Computed values

compound & symmetry & case & theory & result & measured \\
\hline
SrRhO6I & P312 & neutral Cu interstitial, 27-atom cell, from the pure elements & SevenNet-0+D3(BJ) (machine-learned potential) & defect formation energy 1.19 eV & - \\
TiAl$_2$ & #59 & - & PET-OMat-S (machine-learned potential) & volume 16.5 Å³/atom & TiAl2 (Cmmm): volume 16.09 Å³/atom (diffraction) \\